Simulation summary

When Sc2Au3Ga5 (Cmc21, no. 36) is calculated with DFT (r2SCAN), the theoretical density is 9.57 g/cm³, the energy relative to the most stable decomposition products is 4 meV atom⁻¹, the E_coh is 3.81 eV/atom and the total DOS at the Fermi energy is 0.25 per eV per atom.
When LuS2 (P4/nmm) is calculated with vdW-DF3-opt2, the formation energy per atom is -1.7 eV/atom.
We ran hybrid DFT (HSE06) on ordered Mg0.25Zn0.75Se (I-42m, no. 121) and found that its theoretical smallest direct band-gap energy Eg,dir is 2.74 eV.
When Te5Se (P2/c, no. 13) is calculated with hybrid DFT (HSE06), the theoretical smallest direct band-gap energy Eg,dir is 1.31 eV.
We ran r2SCAN+U on CaVO3 (P21/c, no. 14) and found that its average volume per atom is 11 A^3/atom.
In the lab, LiVO3 (C2/c) shows a band gap of 3.1 eV (powder, 295 K, diffuse reflectance). We ran DD-RSH-CAM on LiVO3 (R3c) and found that its theoretical Eg is 4.7 eV.
We ran a Pourbaix diagram (r2SCAN, with tabulated energies of ions and oxides) on MgCu2 Laves phase (pH: 7) and found that its thermodynamic driving force for aqueous decomposition at pH 7 and a potential of 1.23 V is 3.00 eV/atom, its fraction of non-O, non-H atoms dissolved or released as gas at pH 7 and 1.23 V is 33 % and its volume of O-bearing solid corrosion products normalized to the volume of material consumed (pH 7, 1.23 V) is 1.0.
We ran r2SCAN+U on Cu4Mg3MoO8 (R-3m) and found that its magnetization M is 0.0 μ_B/atom.
When Ca4SnTe5 (P-3m1, no. 164) is calculated with DFT (r2SCAN), the bulk modulus is 40 GPa.
When B1 MgTe is calculated with DFT (r2SCAN), the modulus of rigidity is 34 GPa and the Young's modulus E is 83 GPa.
We ran DFT (r2SCAN) on Ti3InO (Cmcm, no. 63) and found that its line resistivity at 8 nm linewidth and 300 K (square cross-section, r2SCAN with any spin-orbit coupling correction) is 43.1 μΩ·cm, its τ_Drude (300 K, r2SCAN, SOC-corrected where applicable) is 13.3 fs, its ρph(77 K) from Ziman's formula (r2SCAN, with any SOC correction) is 6.26 μΩ·cm, its r2SCAN plasma energy including any spin-orbit correction is 2.54 eV, its phonon-limited (1/ρ)(dρ/dT) at T = 300 K is 0.393 % per K and its maximum-to-minimum directional resistivity ratio from r2SCAN with any spin-orbit coupling correction is 2.91.
We ran DFT (r2SCAN) on MgSiF6 (R-3, no. 148) and found that its high-frequency dielectric constant ε∞ (r2SCAN) is 1.89.
When BeCdGe2As4 (I-4, no. 82) is calculated with DFT (r2SCAN), the lattice thermal conductivity κa at 300 K from r2SCAN BTE calculations is 15.13 W/m-K, the phonon thermal conductivity along b at 300 K from r²SCAN Boltzmann transport calculations is 15.13 W/m-K, the c-axis lattice thermal conductivity at 300 K from the Boltzmann transport equation with r2SCAN is 12.00 W/m-K, the phonon mean free path at 50% cumulative lattice thermal conductivity at 300 K (BTE, r2SCAN) is 281.8 nm, the mean κ_lat at 300 K with no phonon–isotope scattering (r2SCAN phonon BTE) is 14.62 W/m-K and the 4-phonon to total scattering rate ratio for heat-carrying modes (phonon BTE, r2SCAN, 300 K) is 10.5 %.
When the (001) face of GaHf4Ge3Te4 (P-42m, no. 111) is calculated with DFT (r2SCAN), the E_surf is 0.1 J m-2.
When CaTl2 (P63/mmc, no. 194) is calculated with DFT (r2SCAN), the magnetization M is 0.0 μ_B/atom.
We ran DFT (r2SCAN) on VGe (Pnma, no. 62) and found that its theoretical density is 6.90 g/cm³, its energy relative to the most stable decomposition products is 154 meV atom⁻¹, its E_coh is 4.44 eV/atom and its total DOS at the Fermi energy is 0.17 per eV per atom.